Computed values

Sc2GaAlN4 [I-4] by MACE-MPA-0 (machine-learned potential) → Hill shear modulus 48.65 GPa, polycrystalline Young's modulus (Hill) 130.6 GPa, stiffness matrix element C11 172.8 GPa, stiffness matrix element C12 116.1 GPa, stiffness matrix element C13 121.7 GPa, stiffness matrix element C33 178.8 GPa
CS2 [Pbcn], under 0.5 GPa pressure by EV93 (remark: doubtful) → me* 1.58 m_e
Na3Sc3Ga2N6 [P-6], +1.6% biaxial strain in the (0001) plane, other dimensions held by SevenNet-l3i5 (machine-learned potential) → elastic strain energy 3.220 meV per atom, mean in-plane stress σ∥ (positive = tensile) 2.266 GPa
MgGeP2 [Cm] by r²SCAN → volume 22 Å3/atom
CoPt6Sn [P4/mmm], under biaxial strain of -1% in the (001) plane by PBEsol → a-axis lattice constant 3.878 Å, lattice parameter c 7.983 Å, ρ 18.64 g/cm3, mean nearest-neighbour (NN) spacing 2.715 Å, minimum first-shell distance around Co 2.706 Å, maximum distance from Co to its first-shell neighbors 2.742 Å
Cd2LaNi [Cmcm], +1.5% uniaxial strain along [010] by SevenNet-l3i5 (machine-learned potential) → elastic strain energy 0.691 meV per atom, uniaxial stress (tension positive) 0.648 GPa
SiH3BrClF [Pnma] by r2SCAN+D3(BJ) → volume 18 Å3/atom
Ni2OCl2 [I4_1/amd] by PBEsol → volume 16 Å3/atom
MgZrPt4Ga2 [Amm2], +3% biaxial strain in the (001) plane by r²SCAN → maximum distance from Zr to its first-shell neighbors 2.944 Å, lattice strain perpendicular to the (001) planes -3.663 %
Ag2HgGeSeTe3 [P1] by PBEsol → volume 30 Å3/atom
C24H16S2 [P21] by rVV10 → volume 10 Å3/atom; vs experiment: volume = 10.48 Å³/atom (293 K, diffraction)
HfNbCoSi2 [C2/m], under biaxial strain of -1.5% in the (010) plane by HSE06 → volume 14 Å3/atom
ZrSnSi2O8 [I-4], under biaxial strain of +1.5% in the (001) plane by rigid-ion Morse (force field) → volume 10 Å3/atom
CrRh3 [Pm-3m], moments at tetrahedral angles by HSE06 → magnetization M 0.0 μB/atom
TaMoSi2C4 [P3m1], P3m1 order with 20% unlike pairs by N12-SX → electronic density of states near the Fermi level (within about 0.4 eV) 0.270 states/eV per atom
Ti2Te [P6_3/mmc] by PET-OMat-S (machine-learned potential) → volume 20 Å3/atom